{"formula": "CoNiCu3", "sg": "R-3m", "xc": "r2SCAN", "bulk modulus K [GPa]": 185}
{"formula": "Be2 Se1 Te1", "sg": "I-42d", "xc": "r2SCAN+rVV10", "computed smallest direct gap [eV]": 2.55}
{"formula": "Gd4 O5", "sg": "P42mc", "xc": "r2SCAN", "ΔE_f [eV/atom]": -3.37}
{"formula": "Au1 Co3", "sg": "P-3", "xc": "r2SCAN", "maximum local magnetic moment [Bohr magnetons]": 1.98, "μ_0M [T]": 1.28, "unsigned degree of spin polarisation at E_F [%]": 56, "ferromagnetic stabilization energy relative to the lowest competing magnetic order [meV per magnetic atom]": 37}
{"formula": "O2 Zr1", "sg": "I4/m", "xc": "r2SCAN", "average volume per atom [Å³ per atom]": 16.2, "observed": "O2 Zr1 (P21/c): volume = 11.72 Å³/atom (diffraction)"}
{"formula": "Ca1 Ge2 Se4 Sn1", "sg": "P4/mmm", "xc": "r2SCAN+rVV10", "net magnetization [μB/atom]": 0.00}
{"formula": "C1 Cr1 Mo1 Ta1", "sg": "P4/nmm", "xc": "r2SCAN", "ΔE_f [eV/atom]": -0.32}
{"formula": "Mg3 Sb4 Sc1 Ti1", "sg": "P63/mmc", "xc": "r2SCAN+rVV10", "net magnetization [μB/atom]": 0.00}